First-principles data

| Compound | Space group | Theory | Result | experimental value |
|---|---|---|---|---|
| monoclinic ClOF₃ (chlorine oxytrifluoride) | P2₁/c, #14 | r2SCAN+rVV10 | D_calc 2.61 g/cm^3; E_hull (compound itself excluded from the hull) 8 meV atom⁻¹; cohesive energy 1.96 eV per atom | - |
| Ca2ZnN2 | I4/mmm | r2SCAN+rVV10 | volume 15.8 A^3/atom | volume = 16.26 Å³/atom (diffraction) |
| monoclinic Rh₂MoO₆ | P2, #3 | r2SCAN meta-GGA | enthalpy of formation -1.41 eV per atom | - |
| trigonal CaMg₂Bi₂ | P3̄m1, #164 | r2SCAN meta-GGA | bulk modulus B_0 39 GPa | bulk modulus = 36 GPa (resonant ultrasound spectroscopy) |
| PdI2Br2 | P2/c | HSE06 hybrid DFT | theoretical electronic band gap 0.23 eV | - |
| Sr2FeIrO6 | I4/mmm | r2SCAN meta-GGA | D_calc 7.09 g/cm^3; E_hull (compound itself excluded from the hull) 14 meV atom⁻¹; cohesive energy 5.32 eV per atom; density of states at the Fermi level 0.28 per eV per atom | - |
| B19 TiPt | - | r2SCAN meta-GGA | D_calc 13.07 g/cm^3 | - |
| Zr2IBr3 | P-6m2 | r2SCAN+rVV10 | volume 26.4 A^3/atom | - |